formula	space group	system	method	remark	result	observed
zirconium titanium tin sulfide ZrTiSn₂S₈	-	ultrathin sheet, +3% biaxial strain in its plane	GGA-PBEsol	doubtful	hole effective mass mh* harmonically averaged over directions 0.659 m_e	-
Al₂Sc₂InGa₂N₇	Imm2	-	PET-OMAD-S (machine-learned potential)	-	wavenumber of the lowest-lying optical phonon at the Brillouin zone centre (negative if imaginary) -160.7 cm^-1	-
In₃Al₃P₄As₂	Cm	-	GGA-PBE	-	effective mass of electrons 0.09 m_e	-
monoclinic GaAlO₃	-	+1.5% biaxial strain in the (001) plane	PBE0@PBE	-	calculated minimum direct energy gap 5.769 eV	GaAlO3 (alloy, R-3c): band gap 6.45 eV (film, XPS energy-loss onset)
cesium manganese phosphide CsMnP	P4/nmm	spins ferromagnetic	GGA-PBEsol	-	density of states within about 0.4 eV of the Fermi energy 0.827 states/eV per atom; electron spin polarization in an energy window around EF -47.00 %; maximum spin magnetic moment on a single atom 1.572 μB	CsMnP (P4/nmm): ordered moment 3.55 μB (powder, for Mn, 5 K, neutron diffraction)
Mn-Ni-Ga compound Mn₃Ni₉Ga₄	P4/mmm	-1.6% biaxial strain in the (001) plane	GGA-PBE	-	net magnetic moment μ 0.83 Bohr magnetons per atom	-
beta-titanium	-	-	LAK	-	density of states within about 0.2 eV of the Fermi energy 2.379 states/eV per atom; mean Fermi velocity ⟨vF⟩ 2.838 10⁵ m/s	-
In4P3N	P-43m	-	DFT-LDA	-	V/N 22.2 Å3/atom	-
cobalt tungsten phosphide CoWP	Pnma	-	r2SCAN meta-GGA	-	V/N 12.0 Å3/atom	-
SnSi₄C₅	R3m	-1% biaxial strain in the (0001) plane	SevenNet-l3i5 (machine-learned potential)	-	E(ε) − E(0) 3.666 meV/atom; average in-plane stress (tensile positive) -5.111 GPa	-
Cd₂ZnS₂Se	P3m1	-	GGA-PBE	-	lattice constant a 4.130 angstrom; unit cell dimension c 10.25 angstrom; crystal density 4.750 g/cc; average nearest-neighbour interatomic distance 2.511 angstrom	-
Hf₂Nb₂CN₃	Pm	+0.75% biaxial strain in the (001) plane	DFT-LDA	-	density of states within about 0.2 eV of the Fermi energy 0.281 states/eV per atom	-
SnSi3Ge4	Amm2	+2.4% uniaxial strain along [010]	HSE06 hybrid DFT	-	calculated electronic band gap 0.42 eV	-
titanium platinum sulfide TiPtS₄	P2/m	-	PBE+rVV10L	-	ΔHf -0.81 eV per atom	-
Bi₃Sb₂Te₅	R-3m	at 6 GPa	revPBE	-	calculated electronic band gap 0.00 eV	-
Zn₂SSe	P3m1	-	r²SCAN+D3(BJ)	without LO-TO splitting	highest phonon wavenumber at q = 0 (without LO–TO splitting) 339 cm^-1	-